First-principles data

We ran PBE on the strontium cobalt manganese oxide Sr2CoMnO5 (space group P4/mmm, #123) (uniaxial strain ∥ [001]: +2.4%, transverse dimensions constant) and found that its net magnetic moment is 0.63 μB per atom. When CuAsF4 (space group Cmmm, #65) (under 12 GPa pressure) is calculated with RPBE, the net magnetic moment is 0.00 μB per atom. When Fe2PtNi5 (space group P4/mmm) is calculated with AM05, the net magnetic moment is 1.17 μB per atom. When a sheet of VSn2PtS8 (-1.6% biaxial strain in its plane) is calculated with PBEsol, the net magnetic moment is 0.08 μB per atom. When Fe3Co5Pt8 intermetallic (space group Amm2, #38) is calculated with r2SCAN, the net magnetic moment is 1.42 μB per atom. We ran PBE on the lead titanium zirconium oxide PbTi2ZrO6 (space group P4/mmm, #123) and found that its net magnetic moment is 0.14 μB per atom. When CdCl2-type NiCl2 (under 4.5 GPa pressure) is calculated with PBEsol, the net magnetic moment is 0.67 μB per atom. We ran HSE06 on alpha-CoSO4 (under 1.5 GPa pressure) and found that its net magnetic moment is 0.50 μB per atom. We ran LDA on lacunar spinel GaV4S8 (space group F-43m, #216) and found that its net magnetic moment is 0.36 μB per atom. As measured, it has a saturation moment per atom of 0.062 μB. When RuCo2Cu (space group C2/m) (+3.6% uniaxial strain along [010], other dimensions held) is calculated with PBEsol (remark: not the ground state), the net magnetic moment is 0.74 μB per atom. When GaCu4AsO8 (space group I-4m2, #119) is calculated with HSEsol, the net magnetic moment is 0.29 μB per atom. We ran PBEsol on the lanthanum iron oxide LaFeO3 (space group P3m1, #156) (constrained to the LaScO3 lattice) and found that its net magnetic moment is 1.00 μB per atom. In experiments on unstrained LaFeO3 (orthorhombic perovskite, Pnma), the saturation moment per atom is 0.0088 μB (single crystal, in a saturating field, weak ferromagnetic moment of canted antiferromagnet, bulk). When the barium manganese antimonide BaMnSb2 (space group I4/mmm, #139) (under 8 GPa pressure) is calculated with WC, the net magnetic moment is 0.00 μB per atom. When the mercury manganese silicide HgMnSi (space group F-43m, #216) is calculated with PBE (remark: not the ground state), the net magnetic moment is 1.48 μB per atom. We ran PBE on the strontium calcium iridium oxide SrCaIrO4 (space group I4mm, #107) and found that its net magnetic moment is 0.09 μB per atom. When the bismuth vanadium selenide BiVSe4 (space group Cmmm, #65) is calculated with PBE, the net magnetic moment is 0.12 μB per atom. When Li2FeCuO4 (space group I-4m2) (-0.5% uniaxial strain along [001]) is calculated with PBEsol, the net magnetic moment is 0.47 μB per atom. When RhCo2 intermetallic (space group P-3m1, #164) is calculated with vdW-DF-cx, the net magnetic moment is 1.26 μB per atom. We ran optB88-vdW on B2 FeCo and found that its net magnetic moment is 2.22 μB per atom. When it is measured, the saturation moment per atom is 2.5 μB (0 K). We ran r2SCAN on the manganese iridium mercury germanide Mn2Ir4HgGe (space group R-3m, #166) (+3% biaxial strain in (0001), no Poisson relaxation) and found that its net magnetic moment is 1.07 μB per atom. When the chromium rhenium cobalt phosphide CrReCo2P2 (space group Pmn21, #31) is calculated with PBE, the net magnetic moment is 0.49 μB per atom. When the manganese boride MnB4 (space group Immm, #71) (ferromagnetic order) is calculated with PBE, the net magnetic moment is 0.11 μB per atom. When L12 Ni3Pd (space group Pm-3m, #221) is calculated with LAK, the net magnetic moment is 0.73 μB per atom. In experiments on Ni0.75Pd0.25 (alloy, Fm-3m), the saturation moment per atom is 0.59 μB. We ran PBE on CsFe12Zn intermetallic (space group Fm-3c, #226) and found that its net magnetic moment is 2.17 μB per atom. When a 2D form of Fe2SbPSe6 is calculated with LDA, the net magnetic moment is 0.16 μB per atom. When MnCr2Te4 (space group C2/m) is calculated with r2SCAN, the net magnetic moment is 0.18 μB per atom. We ran rVV10 on Co3BN3 (space group P4/mmm, #123) (remark: not the ground state) and found that its net magnetic moment is 0.38 μB per atom. We ran PBEsol+U on the lanthanum iron tin oxide La2FeSnO6 (space group Fm-3m, #225) (under 10 GPa pressure) and found that its net magnetic moment is 0.41 μB per atom. When CoPtNi2 (space group P4mm) is calculated with WC, the net magnetic moment is 0.88 μB per atom. We ran PBE+U on alpha-MnO2 (AFM, alternating (001) planes) and found that its net magnetic moment is 0.00 μB per atom. We ran PBE+U on the copper chromium fluoride CuCrF5 (space group Pnma, #62) and found that its net magnetic moment is 0.57 μB per atom. We ran PBE+U on ilmenite-type SnMnO3 (uniaxial strain ε = +1.5% along [1-100]) and found that its net magnetic moment is 0.00 μB per atom.